DFT results

compound	symmetry	case	theory	remark	result	lab value
OPb	-	2D slab, +3% biaxial strain in its plane	r2SCAN+rVV10+SOC	-	valence band maximum below the vacuum level 4.90 eV	-
CdHgTe2	No. 26	+3.6% uniaxial strain along [100]	DFT-r2SCAN	-	maximum first-shell Cd–neighbour separation r_max 2.862 Å; mean transverse normal strain -1.271 %	-
SeTe	No. 154	-0.8% biaxial strain in the (0001) plane	PBE+D3(BJ)	without LO-TO splitting	ω_max(Γ) 177 cm⁻¹	-
O2Sn	No. 136	on the lattice of TiO2	DFT-HSE06	-	theoretical E_g^dir 5.264 eV	unstrained O2Sn (tetragonal, P42/mnm): band gap = 3.6 eV
O3RuTi	No. 161	-	DFT-PBE	-	hole effective mass (harmonic mean over directions) 0.529 m_e	-
Bi2Ge3Te6	No. 160	+1.6% biaxial strain in the (0001) plane	rev-vdW-DF2	-	unit-cell edge length a 4.346 Å; c lattice constant 62.88 Å; crystallographic density D_x 6.788 g cm⁻³; mean nearest-neighbour distance 2.978 Å; smallest first-neighbour distance of tellurium 2.861 Å; maximum first-shell Te–neighbour separation r_max 3.290 Å	unstrained Bi2Ge3Te6 (R3m): density = 7.15 g/cm³ (directly measured density); unstrained Bi2Ge3Te6 (R3m): a = 4.21, c = 61 Å (diffraction)
CoCu3	No. 166	-	PET-OMat-S (machine-learned potential)	-	lowest optical phonon frequency at Γ (imaginary shown as negative) 83.65 cm⁻¹	-
rutile GeO2	P42/mnm	-1% biaxial strain in the (100) plane	PBEsol+D3(BJ)	-	theoretical E_g^dir 1.834 eV	unstrained GeO2 (rutile, P42/mnm): band gap = 4.68 eV
BBa3O7P	No. 186	+1.5% uniaxial strain along [0001]	DFT-r2SCAN	-	theoretical E_g^dir 3.847 eV	-
O3PbTi	No. 221	on the lattice of PbHfO3	DFT-PBE	without LO-TO splitting	ω_max(Γ) 384 cm⁻¹	unstrained O3PbTi (tetragonal perovskite, P4mm): highest zone-centre phonon = 626.8 cm⁻¹ (ceramic, 300 K, unpolarised Raman)
FeCoB2	Pmn21	-1.5% biaxial strain in the (010) plane, other dimensions held	SevenNet-0 (machine-learned potential)	-	ΔE vs. the undeformed cell 7.875 meV/atom; average in-plane stress (tensile positive) -11.35 GPa	-
BiSbTe3	-	2D slab, +1.5% biaxial strain in its plane	PBE+D3	-	electron affinity 3.92 eV	-
Pb3S2Se	No. 71	-	DFT-PBEsol	-	theoretical band gap 0.17 eV	-
AsLiMnO4	No. 82	-0.8% uniaxial strain along [001]	PET-OMat-S (machine-learned potential)	-	ΔE vs. the undeformed cell 0.055 meV/atom; axial stress under uniaxial loading (tensile positive) -0.146 GPa	-
MoNa2O6Ti	No. 146	-1.5% biaxial strain in the (0001) plane	DFT (LDA)	doubtful	hole effective mass (harmonic mean over directions) 2.410 m_e	-
La3O6Sc	No. 146	-	DFT-PBEsol	-	effective mass of electrons 0.79 m_e	-
N4O8Zr7	No. 2	-	SevenNet-l3i5 (machine-learned potential)	-	mean atomic volume 12.7 A^3/atom	-
CoFe2Pt	No. 38	-	DFT-r2SCAN	-	magnetic moment 2.04 Bohr magnetons per atom	-
K5NaTe3	No. 189	-	DFT-PBE	-	formation energy per atom -0.86 eV per atom	-
Al4BaPbTe8	No. 89	+3% biaxial strain in the (001) plane	DFT-PBE	-	ΔE vs. the undeformed cell 7.992 meV/atom; average in-plane stress (tensile positive) 1.176 GPa	-
4H-Au	No. 194	-	DFT-PBEsol	doubtful	average band velocity magnitude at E_F 12.92 10⁵ m/s	-
CrFeO3	No. 148	-2.4% uniaxial strain along [0001]	MACE-MPA-0 (machine-learned potential)	-	ΔE vs. the undeformed cell 2.654 meV/atom; axial stress under uniaxial loading (tensile positive) -3.414 GPa	-
Sr2ZrRuO6	I4/m	-3% biaxial strain in the (001) plane	r2SCAN+rVV10	-	spin polarisation in the vicinity of the Fermi level -100 %; maximum local spin moment 1.451 μ_B	-
CHfMo	No. 156	-	DFT-PBE	-	mean atomic volume 14.2 A^3/atom	-